First-principles data

With PBE, we obtain for Mg2TiSiO6 (R3, no. 146) an electron effective mass m* of 2.06 m_0. Calculations on SiO2 (P2_12_12_1, no. 19) with PBEsol yield an atomic volume of 14.9 Å³/atom. Experiment gives it a volume of 15.57 Å³/atom (diffraction). With PET-OMat-S (machine-learned potential), we obtain for MnCoNi2 (Pmmm, no. 47) (biaxial ε∥ = +1.5%, (010) plane) an atomic volume of 11.5 Å³/atom. Calculations on Ag2Pb3 (P-3m1, no. 164) (at the lattice parameters of Ag2Sn3) with PBEsol yield a mean density of states in a window of roughly ±0.2 eV centred on EF of 0.421 states/eV per atom. With r²SCAN, we obtain for Li4AgCuSb2 (R3m, no. 160) a calculated Eg of 0.72 eV. With r2SCAN+rVV10, we obtain for AuInClBr (Amm2) (remark: doubtful: it includes the strain energy of another functional's geometry) a formation energy per atom of -0.63 eV per atom. Calculations on AgVP2 (R-3m) with PET-OMat-S (machine-learned potential) yield an atomic volume of 15.5 Å³/atom. With PBE+U, we obtain for Cs2MnV4O13 (I4mm) an a-axis lattice constant of 7.935 Å and a lattice constant c of 12.44 Å. With PBEsol, we obtain for Pb2SnTiO6 (P4/mmm, no. 123) a calculated Eg of 1.78 eV. Calculations on beta-tin Ge (I41/amd) with GFN1-xTB (tight binding) yield an atomic volume of 19.2 Å³/atom. Experimentally, Ge (Fd-3m) has a volume of 22.64 Å³/atom (298 K, diffraction). With PBE, we obtain for Si6CGe5 (P3m1) (at 2 GPa) a mean density of states in a window of roughly ±0.4 eV centred on EF of 0.082 states/eV per atom. Calculations on SrPbSn2O6 (P4/mmm, no. 123) with PBEsol (remark: doubtful: it includes the strain energy of another functional's geometry) yield a formation energy per atom of -1.91 eV per atom. With PBE+D3(BJ), we obtain for NbW3Se6Te2 (Pm, no. 6) (uniaxial [010] strain of -1.6%) a longest Te–X distance (X = first-shell neighbor) of 2.768 Å and a mean lateral strain ε_lat of 0.259 %. With PBE, we obtain for InSc4N5 (R3m, no. 160) a calculated Eg of 1.80 eV. With PBE, we obtain for NbSi5C3Ge3 (P3m1, no. 156) a formation energy per atom of 0.34 eV per atom. With r²SCAN, we obtain for hcp Pd (P6_3/mmc, no. 194) a lowest optical phonon frequency at Γ (imaginary shown as negative) of 62.16 1/cm. With LAK, we obtain for Sc2GaN3 (C2/m, no. 12) an atomic volume of 11.0 Å³/atom. Calculations on Mg2HfTiO6 (Fm-3m, no. 225) with MACE-MPA-0 (machine-learned potential) yield a lowest optical phonon frequency at Γ (imaginary shown as negative) of -300.2 1/cm. Calculations on VIrSi2 (Pmc21) with TPSS yield a mean density of states in a window of roughly ±0.2 eV centred on EF of 0.470 states/eV per atom. With LAK, we obtain for BaAg2GeS4 (I-42m) (+3% biaxial strain in the (001) plane) a hole effective mass mh* harmonically averaged over directions of 0.586 m_0, an elastic strain energy of 10.75 meV per atom and a mean in-plane normal stress in the tension-positive convention of 2.294 GPa. Calculations on Y3CCl5 (P-62m, no. 189) with PBEsol yield a calculated Eg of 0.94 eV. Calculations on 4H-SiC (P63mc) (started as P63mc) with PET-OMat-S (machine-learned potential) yield an atomic volume of 10.5 Å³/atom. Experiment gives SiC (R3m) a volume of 10.35 Å³/atom (diffraction). With r²SCAN, we obtain for CaZrO3 (Cm, no. 8) (-2.4% biaxial strain parallel to (010), zero out-of-plane strain) an average nearest-neighbour interatomic distance of 2.075 Å, a distance from zirconium to the closest atom in its first coordination shell of 1.927 Å and a longest Zr–X distance (X = first-shell neighbor) of 2.259 Å. With SCAN, we obtain for rock-salt HfC (Fm-3m) a mean density of states in a window of roughly ±0.2 eV centred on EF of 0.126 states/eV per atom, a Drude ħω_p (rms average over x, y and z) of 3.638 eV and a bulk resistivity × MFP, directional mean of 27.92 10⁻¹⁶ Ω m².